We ran MACE-MPA-0+D3(BJ) (machine-learned potential) on wurtzite AlN (P63mc) and found that its volume per atom is 10.4 Å³/atom. When it is measured, the volume is 10.43 Å³/atom (diffraction).
When cubic BaTiO3 (No. 221) is calculated with SevenNet-l3i5+D3(BJ) (machine-learned potential), the ΔE_f is -3.18 eV atom⁻¹. In the lab, BaTiO3 (P4mm) shows a formation enthalpy of -1659.8 kJ/mol (298 K).
We ran r2SCAN+D3(BJ) on alpha-SnO (No. 129) and found that its energy difference ΔE with respect to Cmce (form 1) is -153.0 meV/atom.
We ran GGA-PBE on rock-salt SiC (Fm-3m) (remark: doubtful: it includes the strain energy of another functional's geometry) and found that its ΔE_f is 0.42 eV atom⁻¹. In the lab, SiC (phase not stated) shows a formation enthalpy of -66.2 kJ/mol (298 K).